Simulation summary

Formula & Space group & Case & Method & Average volume per atom [Å^3/atom] & expt. \\
\hline
BiCrO₄ & I4₁md, No. 109 & - & r2SCAN+U & 11.8 & - \\
Cu2ScAlO4 & Pbcn & - & DFT-r2SCAN & 11.2 & - \\
wurtzite HgTe & P63mc & - & r2SCAN+rVV10 & 34.8 & HgTe (F-43m): volume = 33.70 Å³/atom (diffraction) \\
Mg₂O(CN₂) & P6₃/mmc, No. 194 & - & r2SCAN+rVV10 & 10.0 & - \\
VMn₃Co₈Si₄ & Pm-3m, No. 221 & - & DFT-r2SCAN & 11.0 & - \\
Ba2HfO4 & I4/mmm & - & DFT-r2SCAN & 16.7 & - \\
ScTiSbO₆ & P2₁2₁2, No. 18 & - & r2SCAN+rVV10 & 11.2 & - \\
AlVO(BO₃) & P2₁/c, No. 14 & - & r2SCAN+U & 9.1 & - \\
InZr₃N₅ & C2/m, No. 12 & - & DFT-r2SCAN & 13.5 & - \\
LaNb₆Ga₄B₈ & Cmmm, No. 65 & no spin & DFT-r2SCAN & 13.9 & - \\
Mg₄ScPS₄ & I4/m, No. 87 & - & DFT-r2SCAN & 18.1 & - \\
HfFe3Ag2As4 & P4mm & - & r2SCAN+rVV10 & 16.3 & - \\